Calculated properties

Calculations on Pd$_2$ZnSb (Fm-3m, No. 225) with isotropic Eliashberg theory in PBEsol yield a superconducting transition temperature from isotropic Eliashberg theory of 2.1 K.
As measured, LaPdSi3 (I4mm) has a superconducting temperature of 2.6 K (BaNiSn3 type). Calculations on LaPdSi$_3$ (I4mm, No. 107) with isotropic Eliashberg theory in PBEsol yield a superconducting transition temperature from isotropic Eliashberg theory of 0.3 K.
Calculations on Mg$_2$CoH$_6$ (Fm-3m, No. 225) with isotropic Eliashberg theory in PBEsol yield a superconducting transition temperature from isotropic Eliashberg theory of 17.4 K.
With isotropic Eliashberg theory in r²SCAN, we obtain for BaIrSi$_3$ (I4mm, No. 107) a superconducting transition temperature from isotropic Eliashberg theory of 1.1 K.
With isotropic Eliashberg theory in PBEsol, we obtain for La$_2$NBr (P6$_3$/mmc, No. 194) a superconducting transition temperature from isotropic Eliashberg theory of 0.0 K.
With isotropic Eliashberg theory in PBEsol, we obtain for PdAgPb$_4$ (I422, No. 97) a superconducting transition temperature from isotropic Eliashberg theory of 1.4 K.
With isotropic Eliashberg theory in PBEsol, we obtain for Li$_2$Cu$_3$Si (R-3m, No. 166) a superconducting transition temperature from isotropic Eliashberg theory of 0.5 K.
Calculations on RaAu (Pm-3m, No. 221) with isotropic Eliashberg theory in PBEsol yield a superconducting transition temperature from isotropic Eliashberg theory of 0.9 K.
Calculations on ThPd$_2$Ge$_2$ (I4/mmm, No. 139) with isotropic Eliashberg theory in r²SCAN yield a superconducting transition temperature from isotropic Eliashberg theory of 0.7 K.
Experiment gives SnAs (Fm-3m) a superconducting temperature of 3.65 K. Calculations on rock-salt tin monoarsenide with isotropic Eliashberg theory in PBEsol yield a superconducting transition temperature from isotropic Eliashberg theory of 0.7 K.
Calculations on ThSc3PbBi3 (R3m) with isotropic Eliashberg theory in PBEsol yield a superconducting transition temperature from isotropic Eliashberg theory of 0.0 K.
Calculations on Zr6PdAl (Pm-3) with isotropic Eliashberg theory in PBEsol yield a superconducting transition temperature from isotropic Eliashberg theory of 4.8 K.
Calculations on TlPb$_3$Se$_4$ (Pm-3m, No. 221) with isotropic Eliashberg theory in PBEsol yield a superconducting transition temperature from isotropic Eliashberg theory of 7.0 K.
Calculations on LuYHg$_2$ (Fm-3m, No. 225) with isotropic Eliashberg theory in PBEsol yield a superconducting transition temperature from isotropic Eliashberg theory of 0.6 K.
Calculations on ZrGe3 (Cmcm) with isotropic Eliashberg theory in PBEsol yield a superconducting transition temperature from isotropic Eliashberg theory of 0.2 K.
Calculations on Pd$_2$HgPb$_2$Bi (Fmm2, No. 42) with isotropic Eliashberg theory in PBEsol yield a superconducting transition temperature from isotropic Eliashberg theory of 0.5 K.
With isotropic Eliashberg theory in PBEsol, we obtain for Mo$_2$CuBe$_3$ (P6$_3$/mmc, No. 194) a superconducting transition temperature from isotropic Eliashberg theory of 0.0 K.
Calculations on Ra$_7$BaPt (I4mm, No. 107) with isotropic Eliashberg theory in PBEsol yield a superconducting transition temperature from isotropic Eliashberg theory of 0.0 K.
With isotropic Eliashberg theory in PBEsol, we obtain for β″-MgAl$_3$ a superconducting transition temperature from isotropic Eliashberg theory of 0.4 K.
Calculations on Sc2OsIr (Fm-3m) with isotropic Eliashberg theory in PBEsol yield a superconducting transition temperature from isotropic Eliashberg theory of 0.0 K.
With isotropic Eliashberg theory in r²SCAN, we obtain for B2DyIr3 (P6/mmm) a superconducting transition temperature from isotropic Eliashberg theory of 6.0 K.
Calculations on LiAu$_2$Sn (Pmmn, No. 59) with isotropic Eliashberg theory in r²SCAN yield a superconducting transition temperature from isotropic Eliashberg theory of 0.7 K.
With isotropic Eliashberg theory in r²SCAN, we obtain for Cs2AgGeBr4Cl2 (I4/mmm) a superconducting transition temperature from isotropic Eliashberg theory of 7.1 K.
Calculations on Nb$_2$MoOs (Fm-3m, No. 225) with isotropic Eliashberg theory in PBEsol yield a superconducting transition temperature from isotropic Eliashberg theory of 0.0 K.
As measured, Nb3Bi (Pm-3n) has a superconducting temperature of 3.05 K (A15, metastable phase). Calculations on A15 Nb$_3$Bi with isotropic Eliashberg theory in PBEsol yield a superconducting transition temperature from isotropic Eliashberg theory of 0.3 K.
Experimentally, PtTe (R-3m) has a superconducting temperature of 0.57 K (by resistivity, susceptibility and heat capacity, on single crystals). With isotropic Eliashberg theory in PBEsol, we obtain for PtTe (R-3m, No. 166) a superconducting transition temperature from isotropic Eliashberg theory of 0.4 K.
Calculations on NaAcRh$_4$ (F-43m, No. 216) with isotropic Eliashberg theory in PBEsol yield a superconducting transition temperature from isotropic Eliashberg theory of 19.7 K.
Measurements on OsAl (Pm-3m) find a superconducting temperature of 0.39 K. Calculations on OsAl (Pm-3m) with isotropic Eliashberg theory in PBEsol yield a superconducting transition temperature from isotropic Eliashberg theory of 0.5 K.
Calculations on LiMgPdSi (F-43m, No. 216) with isotropic Eliashberg theory in r²SCAN yield a superconducting transition temperature from isotropic Eliashberg theory of 0.5 K.
With isotropic Eliashberg theory in r²SCAN, we obtain for RhAuZn$_2$ (P4/mmm, No. 123) a superconducting transition temperature from isotropic Eliashberg theory of 0.0 K.
Calculations on Nb2BN (Cmcm) with isotropic Eliashberg theory in PBEsol yield a superconducting transition temperature from isotropic Eliashberg theory of 1.7 K.
With isotropic Eliashberg theory in PBEsol, we obtain for Ti$_6$PtTe (Pm-3, No. 200) a superconducting transition temperature from isotropic Eliashberg theory of 0.1 K.